First-principles data

With PBE0, we obtain for carbon on the nitrogen site (C_{N}) in ADP (H6NO4P) [I-42d, tetragonal] (1 out of 4) (remark: doubtful: the run may have ended in a false, metastable or unconverged electronic or spin state) a theoretical maximum bandgap in the neighbourhood of the Fermi energy of 6.307 eV and a theoretical energy gap between occupied and unoccupied states of 0.000 eV. As measured, undoped H6NO4P (I-42d) has an optical gap of 6.8 eV (approximate one-photon absorption edge).
Calculations on a slab model of the (10-10) surface of V2W (thickness ≈ 11 Å, indexed as {211} in the underlying cubic cell) with HSE06 yield a theoretical band gap of 0.00 eV.
Calculations on Ge2Ni2Zr(100) surface [P4/nmm, tetragonal] (7.6 Å thick) with PET-OMat-S (machine-learned potential) yield an E_surf of 1.39 J/m2.
Calculations on a neutral hafnium vacancy defect (Vac_{Hf}) (site 5 of 5) in C3Hf5N3Zr [P3m1, trigonal] (36-atom supercell, elemental reference states) with HSE06 (remark: doubtful: it includes the strain energy of another functional's geometry) yield a ΔEf of 2.90 eV.
Calculations on Al3AuSc2 [P63/mmc, hexagonal] with PBEsol yield a DOS within ~0.4 eV of EF of 0.773 states/eV per atom, a shear modulus (VRH average) of 69.86 GPa, a VRH-averaged elastic modulus E of 172.0 GPa, an elastic stiffness coefficient c11 of 198.0 GPa, an elastic stiffness coefficient c12 of 56.49 GPa and an elastic stiffness coefficient c13 of 59.64 GPa.
With PBEsol, we obtain for CsRbSbTl [Imm2, orthorhombic] an average volume per atom of 41.6 A^3/atom.
With r2SCAN+D3(BJ), we obtain for barium on the cesium site (Ba_{Cs}) in AuCsH3N [C2/c, monoclinic] (1 out of 8) (remark: doubtful) a total spin magnetic moment of the cell of 0.166 μ_B and a largest on-site spin moment of 0.008 μ_B.
With AK13, we obtain for a neutral Hg vacancy in CdHgZn2Se4 [P-42m] (32-atom cell) a theoretical maximum bandgap in the neighbourhood of the Fermi energy of 1.823 eV and a theoretical energy gap between occupied and unoccupied states of 0.000 eV.
Calculations on Cu2HgSe2SiTe2(110) surface [Fmm2, orthorhombic] (11.8 Å thick) with LDA yield a theoretical band gap of 0.00 eV.
Calculations on rock-salt OZn with PBEsol yield a K0 of 186 GPa. As measured, it has a bulk modulus of 202.5 GPa (powder, 300 K, high-pressure X-ray diffraction).
Calculations on N3Sc2Y(100) surface [Cmcm, orthorhombic] (17.1 Å thick) with PBEsol yield an E_surf of 1.61 J/m2.
With r²SCAN, we obtain for Rh substituting for Co (8-fold site) in Co3Cu2Al8 [Cmmm] (1 in 6) a lattice parameter along the a axis of 8.072 Å, a lattice parameter b of 11.36 Å, a lattice constant c of 4.053 Å, an average bond length at the dopant site (8 nearest neighbors) of 2.509 Å and a relative change in volume per atom of 1.401 %.
With r²SCAN, we obtain for a neutral S vacancy (site 4 of 5) in a sheet of W3Mo2S10 (30-atom cell) an IP of 5.82 eV.
Calculations on Ca2Ru2O7 [I41/amd] with PBEsol yield a lattice parameter along the a axis of 7.163 Å and a lattice constant c of 10.13 Å.
Calculations on Cr2MoN4V(11-20) surface [P-6m2, hexagonal] (4.1 Å thick) with PBEsol (remark: doubtful) yield an E_surf of 2.89 J/m2.
Calculations on boron substituting for zinc (site 2 of 2) in CdHgZn2Te4 [R3m] (sublattice concentration 1/8) with HSE06 yield a theoretical maximum bandgap in the neighbourhood of the Fermi energy of 0.482 eV and a theoretical energy gap between occupied and unoccupied states of 0.000 eV.
With PBEsol, we obtain for rhodium on the iridium site (Rh_{Ir}) in A15 IrMo3 (1 out of 8) a DOS within ~0.4 eV of EF of 1.082 states/eV per atom.
With PET-OMAD-S (machine-learned potential), we obtain for GeMo [P213, cubic] a formation energy of -0.21 eV atom⁻¹.
Calculations on La4N2O3 [C2/m] with PBEsol yield a formation energy of -2.49 eV atom⁻¹.
Calculations on RhPt2Zn [I4/mmm] with PBEsol+DMFT yield a maximum long-time d-shell magnetic moment in the paramagnetic phase of 0.287 μ_B and a max. d-shell μ_inst of 1.221 μ_B.
With HSE06, we obtain for strontium on the calcium site (Sr_{Ca}) in CaS2Y [P63/mmc, hexagonal] (1 out of 8) a ΔE_sub of 0.03 eV.
With SCAN+rVV10, we obtain for Sb2Sc2YZr(100) surface [I4mm, tetragonal] (8.3 Å thick) a work function Φ of 3.52 eV.
With r2SCAN+SOC, we obtain for Nb4TaIr11 [P4/mmm] (middle pair) a DOS within ~0.4 eV of EF of 0.502 states/eV per atom.
With HSE06, we obtain for a neutral selenium-on-tellurium antisite defect (Se_{Te}) in HfPtSe2Te2 [P-3m1, trigonal] (24-atom supercell, elemental reference states) (remark: doubtful: it includes the strain energy of another functional's geometry) a ΔEf of -0.90 eV.